[DFT (LDA)] KCuTiN2 (P-4m2): hole mass (harmonic mean over directions) = 1.410 m_e
[DFT (LDA)] Mo₂SSe₃ (P-3m1, No. 164): calculated band gap = 0.46 eV
[r2SCAN+D4] CuTe₂Br (P2₁/c, No. 14) (remark: doubtful): mean electron mass = 0.71 electron masses
[SevenNet-l3i5 (machine-learned potential)] B11 TiCu: energy of formation = -0.17 eV per atom [expt.: formation enthalpy = -19.2 kJ/mol (powder, high-temperature calorimetry)]